Simulation summary

At the DFT (r2SCAN) level, GaBa (R-3m, no. 166) shows a volume of 39 Å³/atom.

At the DFT-PBEsol level, Zn6Ni3RhCo2 (Immm, no. 71) shows a volume of 12 Å³/atom.

At the DFT (LDA) level, RuTiWV (F-43m, no. 216) shows a volume of 14 Å³/atom.

According to r²SCAN+rVV10, GaNiTi4C2 (P-6m2, no. 187) has a volume of 13 Å³/atom.

According to r²SCAN+rVV10, NaCl-type SnTe has a volume of 32 Å³/atom. In the lab, it shows a volume of 31.11 Å³/atom (diffraction).

At the HSEsol level, AuYSi (P63mc, no. 186) shows a volume of 20 Å³/atom. Experiment gives AuYSi (P63mc) a volume of 20.03 Å³/atom (diffraction).

According to DFT (r2SCAN), Sn4Ag (Ccce, no. 68) has a volume of 26 Å³/atom.

At the MS-PBEl level, GaOs (Pm-3m, no. 221) shows a volume of 14 Å³/atom.

According to AM05, Al5Ta3 (Fmm2, no. 42) has a volume of 16 Å³/atom.

At the DFT (r2SCAN) level, V5Si (Cmmm, no. 65) (at 4.5 GPa) shows a volume of 13 Å³/atom.

At the DFT-PBEsol level, FeBa2O3 (Immm, no. 71) shows a volume of 16 Å³/atom.

According to revTPSS, RaLi4Sb2 (R-3m, no. 166) (-1% biaxial strain in the (0001) plane) has a volume of 25 Å³/atom.

According to DFT-PBEsol, ordered In0.2Al0.8N (Imm2, no. 44) (-1% biaxial strain in the (001) plane) has a volume of 11 Å³/atom.

At the DFT (r2SCAN) level, C14 MoBe2 (P63/mmc, no. 194) shows a volume of 10 Å³/atom.

At the PET-OMat-S+D3(BJ) (machine-learned potential) level, Ga2AlPAs2 (I-4m2, no. 119) shows a volume of 22 Å³/atom.

According to DFT (LDA), calcite (CaCO3) has a volume of 12 Å³/atom. As measured, CaCO3 (R-3c) has a volume of 12.27 Å³/atom (diffraction).

According to DFT (r2SCAN), Al2InScN4 (C2/m, no. 12) (+0.8% biaxial strain in the (100) plane) has a volume of 10 Å³/atom.

At the DFT (r2SCAN) level, ordered NbAs0.25P0.75 (Cm, no. 8) shows a volume of 16 Å³/atom.

According to PET-OMAD-S+D3(BJ) (machine-learned potential), V2HfO7 (Pa-3, no. 205) has a volume of 17 Å³/atom. When V2HfO7 (Pa-3) is measured, the volume is 16.77 Å³/atom (diffraction).

At the HSE12s level, ordered GaP0.75As0.25 (R-3m, no. 166) shows a volume of 17 Å³/atom.

At the DFT (r2SCAN) level, In4AgAu (P4/mmm, no. 123) shows a volume of 24 Å³/atom.

According to AM05, SnCaK2GeS4 (Cm, no. 8) has a volume of 26 Å³/atom.

At the optB88-vdW level, RuTa5 (Cmmm, no. 65) shows a volume of 17 Å³/atom.

At the rSCAN level, marshite (CuI) shows a volume of 27 Å³/atom. When it is measured, the volume is 29.08 Å³/atom (diffraction).

According to rMS-RPBEl, AlAgSeS (I212121, no. 24) has a volume of 23 Å³/atom.

According to DFT-PBEsol, Au8SF6 (R-3, no. 148) has a volume of 16 Å³/atom.

According to PET-MAD-S 1.6 (machine-learned potential), GaIn5As3PSb2 (P1, no. 1) (+1.2% biaxial strain in the (010) plane) has a volume of 29 Å³/atom.

According to r²SCAN+SOC, InB4P5 (R3m, no. 160) has a volume of 14 Å³/atom.

At the DFT (r2SCAN) level, Mo7Nb (P4/mmm, no. 123) shows a volume of 16 Å³/atom.

According to DFT (r2SCAN), Hg3Cd2STe4 (R3m, no. 160) has a volume of 33 Å³/atom.

According to MACE-MPA-0 (machine-learned potential), Bi2Ca3Sr2O2 (P-4m2, no. 115) has a volume of 27 Å³/atom.

At the hybrid DFT (HSE06) level, In4Au4Sc2YLa (C2/m, no. 12) shows a volume of 23 Å³/atom.